SevenNet-l3i5 (machine-learned potential) gives Hg4CdS5 [R3m] (-1.6% biaxial strain parallel to (0001)) an average volume per atom of 26 Å3/atom.
GGA-PBE predicts that PdCoIr2Si8 [R-3m] has an average volume per atom of 15 Å3/atom.
PET-MAD-S 1.6 (machine-learned potential) gives AlIn4As5 [R3m] an average volume per atom of 27 Å3/atom.
GGA-PBE predicts that CuAg3I4 [R-3m] has an average volume per atom of 28 Å3/atom.
GGA-PBEsol predicts that ZnAgLuP2 [P3m1] (uniaxial strain ∥ [0001]: +1%) has an average volume per atom of 18 Å3/atom.
PBE+D3(BJ) gives VS2 [P-3m1] an average volume per atom of 16 Å3/atom.
GGA-PBE gives PbSrZr2O6 [P4/mmm] an average volume per atom of 15 Å3/atom.
GGA-PBE predicts that Hg2SSe [P3m1] (-3% biaxial strain parallel to (0001)) has an average volume per atom of 28 Å3/atom.
r²SCAN gives cubic calcium hafnate (P = 8 GPa) an average volume per atom of 13 Å3/atom.
PET-MAD-S 1.6 (machine-learned potential) predicts that SnZnLi2Se4 [I-4] (+2% biaxial strain parallel to (001)) has an average volume per atom of 25 Å3/atom. When unstrained SnZnLi2Se4 (Pc) is measured, the volume is 24.45 Å³/atom (296 K, diffraction).
GGA-PBEsol predicts that TaNb2SbO10 [P4mm] has an average volume per atom of 19 Å3/atom.
r²SCAN gives MoW2Ge2Si4 [C2/m] an average volume per atom of 14 Å3/atom.
r2SCAN+D3(BJ) gives AlInCu2Se4 [P-3m1] an average volume per atom of 24 Å3/atom.
GGA-PBE predicts that NiPdPt2Si4 [Pm] (P = 4 GPa) has an average volume per atom of 14 Å3/atom.
PET-MAD-S 1.6 (machine-learned potential) predicts that AuPd [R-3m] (+3.6% biaxial strain parallel to (10-10)) has an average volume per atom of 17 Å3/atom.
PBE+D3(BJ) gives TaVSe4 [P-6m2] (in the ferromagnetic phase) an average volume per atom of 20 Å3/atom.
CHGNet 0.3.0 (machine-learned potential) gives LaTaO4 [P-4m2] an average volume per atom of 13 Å3/atom. Experimentally, LaTaO4 (Cmc21) has a volume of 13.61 Å³/atom (diffraction).
PET-OMat-S (machine-learned potential) predicts that CuGaRbN2 [P-4m2] (uniaxial strain ∥ [001]: +1%) has an average volume per atom of 18 Å3/atom.
PET-OMat-S (machine-learned potential) gives monoclinic hafnia (+1% biaxial strain parallel to (001)) an average volume per atom of 12 Å3/atom. Experiment gives unstrained HfO2 (P21/c) a volume of 11.53 Å³/atom (diffraction).
SevenNet-l3i5 (machine-learned potential) predicts that GaInSc2O6 [R3] has an average volume per atom of 12 Å3/atom.
MACE-MPA-0 (machine-learned potential) predicts that CsFeS2 [Immm] (+1% uniaxial strain along [010]) has an average volume per atom of 27 Å3/atom. In experiments on unstrained CsFeS2 (Immm), the volume is 28.79 Å³/atom (diffraction).
GGA-PBEsol predicts that antiperovskite Sc3InN [Pm-3m] has an average volume per atom of 17 Å3/atom. In experiments on it, the volume is 17.60 Å³/atom (diffraction).
MACE-MPA-0 (machine-learned potential) predicts that NiPt [I41/amd] has an average volume per atom of 14 Å3/atom.
MACE-MPA-0+D3(BJ) (machine-learned potential) predicts that HZO [Pc] has an average volume per atom of 11 Å3/atom.
r²SCAN predicts that MoZr3C4 [C2/m] (uniaxial strain ∥ [001]: +3%) has an average volume per atom of 12 Å3/atom.
GGA-PBEsol gives AlTi4Si3 [Pm] an average volume per atom of 15 Å3/atom.
GGA-PBEsol predicts that W3VGe4Si4 [Imm2] has an average volume per atom of 14 Å3/atom.
r²SCAN predicts that KBSi2O6 [P212121] (P = 3 GPa) has an average volume per atom of 12 Å3/atom. Experiment gives KBSi2O6 (P212121) at ambient pressure a volume of 12.23 Å³/atom (diffraction).
PET-MAD-S 1.6+D3(BJ) (machine-learned potential) predicts that Sb2Se2Te [R3m] (+1.5% biaxial strain parallel to (0001)) has an average volume per atom of 29 Å3/atom. In experiments on unstrained Sb2Se2Te (R3m), the volume is 28.79 Å³/atom (diffraction).
PET-OMat-S (machine-learned potential) predicts that sodium orthoantimonate [P-43n] has an average volume per atom of 16 Å3/atom. Experiment gives Na3SbO4 (P2/c) a volume of 12.21 Å³/atom (diffraction).
GGA-PBE gives In3PAsSb [P3m1] an average volume per atom of 31 Å3/atom.
optB88-vdW predicts that TiNiGePb [Pmn21] has an average volume per atom of 19 Å3/atom.